[r²SCAN] TlNbB2O6 in #33: volume = 14 Å³ per atom [expt.: volume = 13.69 Å³/atom (diffraction)]